Computed values

compound; space group; case; theory; remark; result; expt.
AgIn3Au2; R3m; -; DFT (PBEsol); -; K0 83 GPa; -
CdKSbCl6; P312; -3% biaxial strain in the (0001) plane; SevenNet-0+D3(BJ) (machine-learned potential); -; "energy relative to the unstrained structure 5.270 meV per atom; ⟨σ∥⟩ (tension positive) -0.884 GPa"; -
C15 ZrCr2; Fd-3m; -; r2SCAN+rVV10; -; formation enthalpy 0.16 eV atom⁻¹; -
TiZr2HfO8; I-42m; -1% biaxial strain in the (001) plane; HSEsol; -; calculated Eg (direct) 5.422 eV; -
Cu3AgPd2; P4/mmm; -; DFT (r2SCAN); -; average DOS within approximately ±0.2 eV of the Fermi level 0.228 states/eV per atom; -
W2HfN3; R32; -; DFT (r2SCAN); -; electron-phonon resistivity at 300 K 49.4 μΩ-cm; -
GdMg5; P2/m; -; MACE-MPA-0 (machine-learned potential); -; average volume per atom 24.9 A^3/atom; -
Ga2MoTi2; C2/m; -; AM05; -; average DOS within approximately ±0.2 eV of the Fermi level 0.599 states/eV per atom; -
InLaTe; P4/nmm; -; PET-OMat-S (machine-learned potential); without LO-TO splitting; top zone-centre optical mode 145 cm⁻¹; -
RuTa2CN2; Pm; -; MS-PBEl; -; average volume per atom 11.4 A^3/atom; -
solid hydrogen peroxide (HO); -; +1.6% biaxial strain in the (110) plane; r2SCAN+D3(BJ); -; frequency of the lowest Γ-point optical mode (negative values denote imaginary frequencies) 93.21 cm⁻¹; -
CaBaLi2As2; P-3m1; -; DFT (PBEsol); -; frequency of the lowest Γ-point optical mode (negative values denote imaginary frequencies) 72.93 cm⁻¹; -
LiAuF6; R-3; -; PBE0; -; calculated band gap Eg 4.98 eV; -
RhAsO4; Cmmm; on the lattice of RhSbO4; DFT (LDA); -; average DOS within approximately ±0.2 eV of the Fermi level 0.394 states/eV per atom; -
AlPd2Nb; P4/mmm; at 8 GPa; MACE-MPA-0 (machine-learned potential); -; frequency of the lowest Γ-point optical mode (negative values denote imaginary frequencies) 116.0 cm⁻¹; -
K3InCl6; R-3; -; PET-OMAD-S (machine-learned potential); -; average volume per atom 30.4 A^3/atom; K3InCl6 (P21/c): volume = 27.65 Å³/atom (295 K, diffraction)